Simulation summary

formula; space group; system; functional; result; experiment
sphalerite-type cadmium telluride; -; -; SevenNet-l3i5+D3(BJ) (machine-learned potential); mean atomic volume 34.7 Å3/atom; volume 34.01 Å³/atom (diffraction)
Ru7Ir3; P3m1, no. 156; -; DFT (PBE); near-Fermi-level density of states (DOS, window half-width ≈ 0.4 eV) 0.850 states/eV per atom; -
InGa3As4; P-43m, no. 215; -; DFT-LDA; mean atomic volume 23.4 Å3/atom; -
nickel (001); Fm-3m, no. 225; t_film = 6.9 Å; DFT (PBE); vacuum work function 4.93 eV; work function 5.22 eV ((001) face)